Simulation summary

formula	symmetry	system	functional	remark	result	experimental value
IrNi$_2$Ge$_2$Si	P4mm, #99	-	MACE-MPA-0 (machine-learned potential)	-	shear modulus (Hill average) 37.22 GPa; Young's modulus (Hill average) 102.2 GPa; elastic constant C11 164.5 GPa; elastic constant C12 111.6 GPa; elastic constant C13 110.5 GPa; elastic constant C33 227.1 GPa	-
Co$_2$HfSi$_2$	I4/mmm, #139	copper at the silicon position (Cu$_{Si}$), 1 in 10	hybrid DFT (HSE06)	doubtful: it includes the strain energy of another functional's geometry	substitution energy 2.59 eV	-
BaAgF$_5$	P$\bar{1}$, #2	neutral fluorine monovacancy (V$_{F}$) (site 3 of 5), 28-atom cell	hybrid DFT (HSE06)	doubtful: a label or description may not fit the structure that was computed	calculated widest gap near the Fermi level 3.429 eV; calculated gap between filled and empty levels 1.774 eV; largest spin moment on one atom 0.609 μB	-
In3Ga3Se8	R-3m	neutral Ga vacancy (6-fold site), 28-atom cell, from the pure elements	DFT (r2SCAN)	-	formation energy -0.44 eV	-
BeCu$_2$GeSe$_4$	Amm2, #38	-	hybrid DFT (HSE06)	-	calculated band gap 0.00 eV	-
tetragonal SrTiO$_3$	-	-	optB88-vdW	-	calculated widest gap near the Fermi level 2.005 eV; calculated gap between filled and empty levels 2.005 eV	band gap 3.26 eV (perovskite, single crystal, 3 K, optical absorption)
Cd$_2$In$_2$O$_5$(11$\bar{2}$0) slab	R3m, #160	7.1 Å film	HSEsol+SOC	-	calculated band gap 1.88 eV	-
Cd5Hg2Se7	P1	neutral Hg interstitial, 28-atom cell	WC	-	calculated gap between filled and empty levels 0.096 eV	-